When NaSn (#148) is calculated with r2SCAN, the computed band-gap energy is 0.18 eV.
When ScZrTi2N5 (Cm) is calculated with PBEsol, the computed band-gap energy is 0.76 eV.
We ran r²SCAN+rVV10 on LiScCl2 (P63/mmc) and found that its computed band-gap energy is 0.42 eV.
We ran HSE06 on Sr2CmTaO6 (#4) and found that its computed band-gap energy is 5.66 eV.
When CaBeNF (#24) is calculated with r²SCANh, the computed band-gap energy is 4.07 eV.
We ran HSE06 on zinc-blende ZnS and found that its computed band-gap energy is 3.38 eV. In the lab, ZnS (F-43m) shows a band gap of 3.6 eV (β, 0 K).
When Rb2V2OS2 (#139) is calculated with r2SCAN, the computed band-gap energy is 0.45 eV.
We ran HSE06 on Sr3Br2F4 (#139) and found that its computed band-gap energy is 6.28 eV.
We ran HSE06 on GaHfSe3 (#156) and found that its computed band-gap energy is 0.97 eV.
We ran HSE06 on Hg2TeI (C2/c) and found that its computed band-gap energy is 1.57 eV.
We ran r²SCAN+U on FeOBr (Pca21) and found that its computed band-gap energy is 1.82 eV.
We ran HSE06 on NaVO3 (#99) and found that its computed band-gap energy is 1.16 eV. When NaVO3 (C2/c) is measured, the band gap is 3.1 eV (powder, 295 K, diffuse reflectance).
We ran HSE06 on CsSbB2O6 (#9) and found that its computed band-gap energy is 4.79 eV.
We ran r²SCANh on BeIn2S4 (#227) and found that its computed band-gap energy is 2.33 eV.
We ran HSE06 on Cs2AuSF (Cmcm) and found that its computed band-gap energy is 2.60 eV.
We ran r2SCAN on TlReO4 (#63) and found that its computed band-gap energy is 3.81 eV.
When Mg7Mn2O9 (#162) is calculated with r²SCAN+U, the computed band-gap energy is 3.39 eV.
When Na2NiFeO4 (#82) is calculated with r²SCAN+U, the computed band-gap energy is 1.90 eV.
We ran r2SCAN on LiLaAl2 (#63) and found that its computed band-gap energy is 0.00 eV.
We ran r2SCAN on Sc4CoGe (#124) and found that its computed band-gap energy is 0.00 eV.
When LiAuSe2 (#12) is calculated with r2SCAN, the computed band-gap energy is 0.00 eV.
We ran HSE06 on Li2SiSe3 (#36) and found that its computed band-gap energy is 3.28 eV.
When LiMnFeO4 (#74) is calculated with r²SCAN+U, the computed band-gap energy is 1.21 eV.
When PuCm2O5 (#166) is calculated with PBEsol, the computed band-gap energy is 0.00 eV.